Simulation summary

Sc3AlN (Pm-3m) | PET-OMat-S (machine-learned potential) | bulk elastic modulus: 107 GPa
Mg4SnSiO8 (C2/m) | MACE-MPA-0 (machine-learned potential) | bulk elastic modulus: 143 GPa
SnGe7 (P-43m) | GFN1-xTB (tight binding) | bulk elastic modulus: 70 GPa
A15 Ta3Si | PBEsol | bulk elastic modulus: 211 GPa
rocksalt PbSe (Fm-3m) | PBEsol | bulk elastic modulus: 54 GPa [measured: bulk modulus 47.9 GPa (rock salt, 298 K, high-pressure neutron powder diffraction)]
CrZn3As2Cl2 (Cmm2) | MACE-MPA-0 (machine-learned potential) | bulk elastic modulus: 38 GPa
Ta3As5 (Pmmm) | PET-OMat-S (machine-learned potential) | bulk elastic modulus: 138 GPa
K2Ge2Si2O7 (P-3m1) | SevenNet-0 (machine-learned potential) | bulk elastic modulus: 47 GPa
h-ScN | LDA | bulk elastic modulus: 183 GPa [measured: ScN (Fm-3m): bulk modulus 221 GPa (powder, synchrotron XRD in a diamond anvil cell to 53.9 GPa)]
MgSeO4 (Cmcm), on the lattice of MnSeO4 | MACE-MPA-0 (machine-learned potential) | bulk elastic modulus: 36 GPa
CsCl-type ScAg | MACE-MPA-0 (machine-learned potential) | bulk elastic modulus: 72 GPa
Y2Ge2O7 (C2/m) | PET-OMAD-S (machine-learned potential) | bulk elastic modulus: 125 GPa
zincblende BN | r2SCAN+D4 | bulk elastic modulus: 397 GPa [measured: bulk modulus 387 GPa (zincblende, X-ray diffraction under pressure)]
ThOS (P4/nmm) | SevenNet-l3i5 (machine-learned potential) | bulk elastic modulus: 127 GPa [measured: bulk modulus 201 GPa]
NaBiF4 (R-3m) | LDA | bulk elastic modulus: 59 GPa
NaCl-type GaN | PET-OMAD-S (machine-learned potential) | bulk elastic modulus: 247 GPa [measured: bulk modulus 208 GPa (NaCl type, bulk material, high-pressure phase, high-pressure X-ray diffraction)]